formula; space group; measured; method; volume [Å³/atom]
europium orthosilicate (Eu₂SiO₄); Pnma; volume = 14.10 Å³/atom (diffraction); r2SCAN meta-GGA; 13.7